Computed values

In the lab, CoTiO3 (R-3) shows a band gap of 2.36 eV (powder, UV-vis absorption). Calculations on ilmenite-type CoTiO3 (structure from r2SCAN with a Hubbard U correction) with DFT-HSE06 yield a computed electronic band gap of 3.70 eV.
In the lab, CsGeB3O7 (Pna21) shows a band gap of 5.76 eV. Calculations on CsGeB3O7 (Pna2_1) (at the r2SCAN geometry) with CAM-B3LYP yield a computed electronic band gap of 9.90 eV.
Experiment gives Li2In2GeSe6 (Cc) a band gap of 2.3 eV (powder). Calculations on Li2In2GeSe6 (Cc) (using the r2SCAN-rVV10 relaxed structure) with HSE06 with spin-orbit coupling yield a computed electronic band gap of 2.08 eV.
When CsBiGeS4 (monoclinic) is measured, the band gap is 2.28 eV. With DFT-r2SCAN, we obtain for CsBiGeS4 (P21/c) a computed electronic band gap of 2.28 eV.
As measured, PdSe2 (Pbca) has a band gap of 0.4 eV (orthorhombic, polycrystal, thermal gap, p-type). Calculations on orthorhombic PdSe2 (at the r2SCAN geometry) with G0W0 from r²SCAN yield a computed electronic band gap of 0.84 eV.
In experiments on BaSn2S5 (orthorhombic), the band gap is 2.35 eV (single crystal, approximate value). Calculations on BaSn2S5 (Pccn) with vdW-DF-cx yield a computed electronic band gap of 1.48 eV.
With G0W0 from HSE06, we obtain for La2O2Te (I4/mmm) (on the r2SCAN structure) a computed electronic band gap of 3.40 eV.
When Y2O3 (Ia-3) is measured, the band gap is 5.6 eV (approximate value). With G0W0 from r²SCAN, we obtain for cubic Y2O3 (Ia-3) (at the r2SCAN geometry) a computed electronic band gap of 6.23 eV.
Experiment gives K3Cu3Th2S7 (Cmcm) an optical gap of 2.49 eV (at an unstated temperature, by optical spectroscopy). With DFT-PBEsol, we obtain for K3Cu3Th2S7 (Cmcm) a computed electronic band gap of 1.28 eV.
With DFT-HSE06, we obtain for CsCu2I3 (Cmcm) (on the r2SCAN+rVV10 structure) a computed electronic band gap of 3.24 eV.
Calculations on Th3P4-type La3Te4 with r²SCANh yield a computed electronic band gap of 0.00 eV.
When BaO (Fm-3m) is measured, the band gap is 3.95 eV. Calculations on B1 BaO (at the r2SCAN geometry) with G0W0 from r²SCAN, plus r²SCAN's shift by spin-orbit coupling yield a computed electronic band gap of 3.81 eV.
Calculations on TbPO4 (I4_1/amd) with rev-vdW-DF2 (remark: 4f levels left out) yield a computed electronic band gap of 5.94 eV.
Calculations on Zn2MoO4(SeO3) (P2_1) (at the r2SCAN geometry) with DFT-HSE06 yield a computed electronic band gap of 5.30 eV.
As measured, Ba2BiFeS5 (Pnma) has a band gap of 1.28 eV (orthorhombic Pnma, powder, UV-vis-NIR absorption). Calculations on Ba2BiFeS5 (Pnma) with PBE0 yield a computed electronic band gap of 3.00 eV.
When Cd3P2 (P42/nmc) is measured, the band gap is 0.55 eV (tetragonal, low (cryogenic) temperature). Calculations on α-Cd3P2 (P4_2/nmc) (at the r2SCAN geometry) with CAM-B3LYP yield a computed electronic band gap of 2.94 eV.
In the lab, LiCu3TiS4 (P-43m) shows a band gap of 2.23 eV (powder, diffuse reflectance). With PBE0, we obtain for LiCu3TiS4 (P-43m) a computed electronic band gap of 3.33 eV.
Experimentally, CsPb2Br5 (I4/mcm) has an optical gap of 3.26 eV (tetragonal, powder, UV-visible absorption spectroscopy). With PBE0, we obtain for tetragonal CsPb2Br5 (using the r2SCAN-rVV10 relaxed structure) a computed electronic band gap of 4.55 eV.
With PBE0, we obtain for green phase BaYb2CuO5 a computed electronic band gap of 3.88 eV.
In the lab, CoGa2O4 (spinel, Fd-3m) shows an optical gap of 3.55 eV (single crystal, pseudo-direct, optical absorption). With RPBE, we obtain for inverse spinel CoGa2O4 (Imma) a computed electronic band gap of 0.00 eV.
In experiments on Sb2Te3 (R-3m), the band gap is 0.3 eV (tetradymite, 298 K). Calculations on rhombohedral Sb2Te3 (R-3m) with PBE0 yield a computed electronic band gap of 1.24 eV.
In the lab, Ba2YInTe5 (Cmc21) shows a band gap of 1.36 eV (powder, diffuse reflectance). With DFT-HSE06, we obtain for Ba2YInTe5 (Cmc21) a computed electronic band gap of 1.47 eV.
Experimentally, Na2In2SiS6 (Cc) has a band gap of 3.27 eV (monoclinic). With evGW0, we obtain for Na2In2SiS6 (Cc) (at the r2SCAN geometry) a computed electronic band gap of 4.39 eV.
Measurements on SrGa2S4 (Fddd) find a band gap of 4.4 eV (orthorhombic). Calculations on SrGa2S4 (Fddd) with r²SCAN0 yield a computed electronic band gap of 4.92 eV.
With DFT-PBEsol, we obtain for Na2Zn3(SeO3)4 (C2/c) a computed electronic band gap of 3.63 eV.
Experiment gives Ba2YGaTe5 (Cmc21) a band gap of 1.08 eV (powder, diffuse reflectance). With evGW0, we obtain for Ba2YGaTe5 (Cmc21) (on the r2SCAN+rVV10 structure) a computed electronic band gap of 1.60 eV.
In the lab, FeCr2O4 (Fddd) shows a band gap of 2.5 eV (single crystal, 10 K, optical conductivity onset from reflectivity). With r²SCAN+D3, we obtain for spinel FeCr2O4 (remark: D3 may have made this false) a computed electronic band gap of 0.71 eV.
As measured, UO3 (P21) has a band gap of 2.17 eV (experimental value quoted from Idriss). Calculations on β-UO3 (P2_1) with HSEsol yield a computed electronic band gap of 3.37 eV.
In the lab, Ca12Al14O33 (I-43d) shows a band gap of 7.0 eV (stoichiometric insulating C12A7, approximate). With optB88-vdW, we obtain for Ca12Al14O33 (I-4) a computed electronic band gap of 1.80 eV.
With r²SCAN0, we obtain for wurtzite-derived ZnSiN2 (at the r2SCAN geometry) a computed electronic band gap of 5.91 eV.
Measurements on Cs3Bi2I6Cl3 (P-3m1) find an optical gap of 2.07 eV. With r²SCANh, we obtain for Cs3Bi2I6Cl3 (P-3m1) a computed electronic band gap of 2.88 eV.
Calculations on Pd(IO3)2 (Pbca) (using the r2SCAN-rVV10 relaxed structure) with DD-r²SCANH with spin-orbit coupling yield a computed electronic band gap of 3.25 eV.